At the PBE0@PBE level, Zn2MgCd3O6 (space group P31m) shows a calculated E_g^dir of 2.474 eV.
At the B3LYP level, CsAgO (space group I4/mmm) (started as I4/m) shows a calculated E_g^dir of 3.182 eV.
According to r2SCAN, a 2D sheet of InS (indium monosulfide) (ε_biax = -0.5% in plane) has a calculated E_g^dir of 2.692 eV.
At the r2SCAN level, α-CdSO4 (space group Pmn21) shows a calculated E_g^dir of 4.305 eV.
According to HSE06@PBE, InGaN2 (space group R-3m) (-1.2% biaxial strain parallel to (0001)) has a calculated E_g^dir of 1.834 eV. In the lab, In0.5Ga0.5N (alloy, wurtzite, P63mc) shows a band gap of 1.75 eV (film, 295 K, optical absorption).
At the HSE06@PBE level, BiSbSeTe2 (space group R3m) (+2.4% strain along the [0001] axis, no transverse cell relaxation) shows a calculated E_g^dir of 0.196 eV.
At the GW (G0W0 from PBE) level, YScGaN3 (space group P3m1) shows a calculated E_g^dir of 2.550 eV.
According to r2SCAN, SnSiO4 (space group Pmma) has a calculated E_g^dir of 3.059 eV.
According to GW (G0W0 from PBE), zinc-blende boron phosphide (+2.4% biaxial strain parallel to (110)) has a calculated E_g^dir of 3.793 eV. Measurements on BP (F-43m) find a smallest direct gap of 4.25 eV (film, photo- and electroreflectance).
According to HSE06@PBE, Ge3Si3N8 (space group Cc) (+3% biaxial strain parallel to (001)) has a calculated E_g^dir of 3.999 eV.
At the HSE06@PBE level, Ga8Se7S (space group P3m1) (+1% biaxial strain parallel to (0001)) shows a calculated E_g^dir of 1.282 eV.
According to HSE06@PBE, GeSnO4 (space group Pmn21) has a calculated E_g^dir of 2.789 eV.
According to HSE06, RuO4 (ruthenium(VIII) oxide) (space group C2/c) has a calculated E_g^dir of 3.533 eV.
At the PBE level, Si2GeN4 (space group P21/m) (+2% uniaxial strain along [010], other dimensions held) shows a calculated E_g^dir of 3.682 eV.
According to HSE06@PBE, CsRbHfF6 (space group P3m1) has a calculated E_g^dir of 9.215 eV.
At the HSE06 level, ScAlO3 (scandium aluminate) (space group R3) shows a calculated E_g^dir of 6.483 eV.